## tetragonal ordered Hg0.5Zn0.5Se in P-4m2
r2SCANh results
volume: 26 Å³/atom

## tetragonal CuIn3 in P4/mmm
r2SCAN results
volume: 21 Å³/atom

## cubic YMgCu4 in F-43m
r2SCAN results
volume: 15 Å³/atom

## Cs3HfTe3I in P63
r2SCAN+rVV10 results
volume: 45 Å³/atom

## rhombohedral Tc4Fe2AlGe in R-3m
PBE results
volume: 14 Å³/atom

## hexagonal NaSnSb in P6_3mc
r2SCAN+rVV10 results
volume: 32 Å³/atom

## ScAlC in Cmcm
r2SCAN+rVV10 results
volume: 14 Å³/atom

## cubic ordered Rb0.25Na0.75MgF3 in Im-3
r2SCAN results
volume: 12 Å³/atom

## YIn2 in Cmmm
r2SCAN results
volume: 25 Å³/atom

## trigonal Ba2MgMoN4 in P3_121
r2SCAN results
volume: 18 Å³/atom

## Li4FeO5 in I4/m
r2SCAN results
volume: 8 Å³/atom

## tetragonal Cu2WTe4 in I-42m
r2SCAN+rVV10 results
volume: 28 Å³/atom

## monoclinic Li2CoRhO4 in P2/m
PBEsol results
volume: 9 Å³/atom

## tetragonal Zr3CN2 in I4/mmm
r2SCAN results
volume: 12 Å³/atom

## hexagonal K3Ca2Cu2 in P-6m2
r2SCAN results
volume: 44 Å³/atom

## Hg2SnF6 in P-1
rev-vdW-DF2 results
volume: 17 Å³/atom

## tetragonal SrCu2GeSb in P4/nmm
PBEsol results
volume: 20 Å³/atom

## hexagonal KBH4 in P6_3mc
r2SCAN results
volume: 14 Å³/atom
experimental value: KBH4 (P42/nmc): volume 12.01 Å³/atom (diffraction)

## trigonal LiCoNbS4 in P3m1
r2SCAN results
volume: 17 Å³/atom

## orthorhombic CuAuS in Cmcm
HSE06 results
volume: 22 Å³/atom

## orthorhombic CsLa2CuTeSe3 in Cmcm
r2SCAN results
volume: 32 Å³/atom

## tetragonal Li2PbSnS4 in I-42m
r2SCAN+rVV10 results
volume: 22 Å³/atom

## ZnSi5P4 in I4/m
PBEsol results
volume: 15 Å³/atom

## tetragonal KLaSn in P4/nmm
r2SCAN results
volume: 45 Å³/atom

## orthorhombic SrZnSiSe4 in I222
r2SCAN+rVV10 results
volume: 26 Å³/atom

## monoclinic Ag2ZnSiO4 in Pc
r2SCAN results
volume: 13 Å³/atom
experimental value: volume 12.98 Å³/atom (diffraction)

## monoclinic KSeO2F in P2_1/m
HSE06 results
volume: 19 Å³/atom

## trigonal ordered Hg1.5Cd1.5SbBr3 in P-3m1
r2SCAN+rVV10 results
volume: 32 Å³/atom

## monoclinic Li10Hf2MoN8 in C2/m
r2SCAN results
volume: 10 Å³/atom

## Ba3Mg4Ga4 in I4/mmm
r2SCAN results
volume: 28 Å³/atom

## orthorhombic BaMg2RhH8 in Pmmm
PBEsol results
volume: 11 Å³/atom

## orthorhombic ordered SnTe0.5S0.5 in Pmc2_1
PBE results
volume: 30 Å³/atom